First-principles data

According to DFT-PBE, Sr2ZrTiO6 [No. 25] has a formation energy of -3.2 eV/atom.
At the DFT-PBEsol level, Ba2BiTaO6 [No. 148] (-1% biaxial strain in the (0001) plane) shows an average volume per atom of 16 Å³/atom.
According to PET-OMAD-S (machine-learned potential), WSiC2 [No. 31] (+1.5% biaxial strain in the (010) plane) has an average volume per atom of 12 Å³/atom.
When Bi (R-3m) is measured, the volume is 34.99 Å³/atom (4 K, diffraction). At the PET-MAD-S 1.6 (machine-learned potential) level, rhombohedral bismuth [No. 166] shows an average volume per atom of 37 Å³/atom.
According to PET-MAD-S 1.6 (machine-learned potential), L10 CuNi [No. 123] (+1% uniaxial strain along [100]) (remark: without LO-TO splitting) has a highest-frequency Γ mode without LO–TO splitting of 290 cm-1.
According to PBEsol+SOC, CsMgBi [No. 129] has a calculated energy band gap of 0.0 eV.
According to DFT-HSE06, a two-dimensional crystal of WMoSe3S has a calculated minimum direct band gap of 2.055 eV.
At the DFT (LDA) level, CaSrRu2O6 [No. 38] shows a formation energy of -2.3 eV/atom.
In experiments on La2O3 (C-form, Ia-3), the optical gap is 5.6 eV (film, onset of strong absorption, UV absorption edge). At the GW (G₀W₀@PBE) level, hexagonal lanthana shows a calculated minimum direct band gap of 5.574 eV.
At the DFT-PBE level, ordered V5Sn1.5Si1.5 [No. 189] (-3.6% biaxial strain in the (10-10) plane) shows an electronic DOS in a window of about ±0.4 eV centered on the Fermi energy of 0.788 states/eV per atom.
At the DFT-PBEsol level, In2Te5 [I4/m] (+2.25% uniaxial strain along [001]) (remark: without LO-TO splitting) shows a highest-frequency Γ mode without LO–TO splitting of 184 cm-1.
According to PBE0, Al3PAsSb [No. 8] (+3% biaxial strain in the (001) plane) has a calculated energy band gap of 2.2 eV.